Simulation summary

Substitutional chlorine on the sulfur site in Au3CsS2 (P-3m1) (1-in-12 replacement) was studied in B3LYP, where its computed largest energy gap near the Fermi level equals 1.701 eV, its computed highest occupied to lowest unoccupied eigenvalue gap equals 1.206 eV, its cell spin magnetic moment equals 1 Bohr magnetons and its largest on-site spin moment equals 0.184 Bohr magnetons. Within HSE06, Zn substituting for Nb in ilmenite-type LiNbO3 (R-3) (25% Zn) (remark: doubtful) is found to have a computed largest energy gap near the Fermi level of 1.874 eV. In the lab, undoped LiNbO3 (R3c) shows an optical gap of 3.7 eV (298 K). Within PBEsol, K2Ti2O5 (C2/m) is found to have a computed largest energy gap near the Fermi level of 3.321 eV and a computed highest occupied to lowest unoccupied eigenvalue gap of 3.321 eV. Substitutional antimony on the tellurium site (10-fold site) in PbTe3Tl4 (I4/mcm) (x_Sb = 8.33%) was studied in r2SCAN+rVV10, where its computed largest energy gap near the Fermi level equals 0.461 eV and its computed highest occupied to lowest unoccupied eigenvalue gap equals 0.000 eV. Experiment gives undoped PbTe3Tl4 (tetragonal, I4/mcm) a band gap of 0.19 eV (single crystal, ellipsometry / UV-vis diffuse reflectance). Within HISS, substitutional gold on the bismuth site (site 2 of 2) in rhombohedral barium bismuthate (R-3) (1-in-6 replacement) (remark: doubtful) is found to have a computed largest energy gap near the Fermi level of 1.456 eV. Within HSE06, a neutral vacant hydrogen site in H2SSeY2 (P-3m1) (cell size N_atoms = 54) is found to have a computed largest energy gap near the Fermi level of 1.746 eV, a computed highest occupied to lowest unoccupied eigenvalue gap of 0.915 eV, a cell spin magnetic moment of 1 Bohr magnetons and a largest on-site spin moment of 0.069 Bohr magnetons. Within PBEsol, a neutral vacant sulfur site (site 2 of 3) in ordered CdS0.6Te0.4 (Cm) (cell size N_atoms = 30) is found to have a computed largest energy gap near the Fermi level of 1.025 eV and a computed highest occupied to lowest unoccupied eigenvalue gap of 1.025 eV. Experiment gives CdS0.6Te0.4 (alloy) an optical gap of 1.54 eV (film, direct allowed transition, Tauc plot). A neutral vacant lutetium site in H6LuNaRu (F-43m) (cell size N_atoms = 36) was studied in HSE06, where its computed largest energy gap near the Fermi level equals 1.367 eV, its computed highest occupied to lowest unoccupied eigenvalue gap equals 0.662 eV, its cell spin magnetic moment equals 3 Bohr magnetons and its largest on-site spin moment equals 0.640 Bohr magnetons.